Crystal; Space group; System; observed; Theory; Volume per atom [Å3/atom]
gamma-MoC; -; at 6 GPa; -; DFT (LDA); 10
monoclinic Hf3NiSi4; Pm; at 7.5 GPa; -; PET-OMat-S (machine-learned potential); 15
cubic ZnS; -; -; volume 20.51 Å³/atom (diffraction); r2SCAN+rVV10; 19
monoclinic CoNi4Si10; C2/m; -0.5% biaxial strain in the (001) plane; -; MACE-MPA-0 (machine-learned potential); 13